Simulation summary

Pd₆MnMg₂ [Pnma, orthorhombic], (100) facet | r²SCAN | E_vac − E_F: 4.32 eV
Zn₂Cd₃TeSe₄ [Imm2, orthorhombic] | TASK | calculated difference between the minimum direct gap and the fundamental gap with the TASK functional: 0.00 eV
Ti₃Ba₃O₈ [C2/m, monoclinic] | HSE06 | enthalpy of formation: -3.07 eV atom⁻¹
SnCdK₂O₄ [C2, monoclinic] | HSE06 | hole Fermi surface complexity factor (HSE06): 1.1 | m_h* in the lightest direction (HSE06): 1.87 m_0 | HSE06 hole effective mass along the heaviest direction: 7.25 m_0 | min[E_VB1(k) − E_VB2(k)] for the top two valence bands near the VBM (HSE06): 0.30 eV | assured hole Fermi surface complexity factor (HSE06): 1.1 | assured valence-band density of states effective mass at the HSE06 level: 2.53 m_0
Ga₅As₃Te₃ [Pc, monoclinic] | rev-vdW-DF2 | density ρ: 5.39 g cm⁻³ | decomposition energy ΔE_d (compound minus competing phases): 9 meV atom⁻¹
TlNi₂Sc₂ [P4/mbm, tetragonal] | r²SCAN | rigidity modulus: 46 GPa | elastic modulus (E): 120 GPa
NaCa3Si2N5 [C2/c], temperature: 300 | r²SCAN | four-phonon scattering fraction for heat-carrying modes at 300 K from the Boltzmann transport equation with r2SCAN: 13.3 % | thermal-conductivity-weighted median phonon mean free path at 300 K from r2SCAN BTE calculations: 15.6 nm
Cu₂GeS₃ [Imm2, orthorhombic] | r²SCAN | enthalpy of formation: -0.41 eV atom⁻¹; vs expt.: Cu2GeS3 (Cc): formation enthalpy -214 kJ/mol, or -0.369 eV per atom (by electromotive force measurements)
Y4ThN5 [C2/m], spin-orbit: if heavy | the Boltzmann equation for a metal (on r2SCAN's electron-phonon coupling, with PBEsol's spin-orbit correction) | ρ_ph(300 K): 19.88 uOhm cm | phonon-limited resistivity at 300 K along the most conductive direction (r2SCAN, with any spin-orbit correction): 18.78 uOhm cm | resistivity anisotropy ρ_max/ρ_min (r2SCAN, with any spin-orbit correction): 1.13 | electron mean free path λ at 300 K (r2SCAN, with any SOC correction): 12.6 nm | r2SCAN Drude scattering time τ of electrons at 300 K, including any SOC correction: 15.5 fs | r2SCAN resistivity of a square wire of width 8 nm at 300 K, including any spin-orbit correction: 48.2 uOhm cm
NiZnO₂ [R3̄m, rhombohedral] | r2SCAN+U | calculated VBM–CBM gap: 2.27 eV
Fe₆Mo₆C [Fd3̄m, cubic] | r2SCAN+DMFT at 600 K with a fixed double counting | relative resistivity variation (assumed scattering rate 1/τ → 0.1/τ): 36 % | DMFT power factor in the paramagnetic state at 600 K: 0.0 μW/(cm K²) | electronic contribution to the thermal conductivity of the paramagnetic phase at 600 K (DMFT): 20.4 W/(m K)
SnIn₅Sb₃Te [P1, triclinic] | r²SCAN (remark: without scattering by electrons) | κ_lat along the a axis at 300 K from the phonon Boltzmann equation in r2SCAN: 5.86 W/(m K) | lattice thermal conductivity along the b axis at 300 K (BTE, r2SCAN): 5.93 W/(m K) | c-axis κ_lat at 300 K from first-principles Boltzmann transport (r²SCAN): 5.85 W/(m K) | direction-averaged phonon thermal conductivity of the isotopically pure crystal at 300 K from the Boltzmann transport equation with r2SCAN: 5.94 W/(m K) | r2SCAN-BTE phonon thermal conductivity at 300 K, maximised over all directions: 5.99 W/(m K)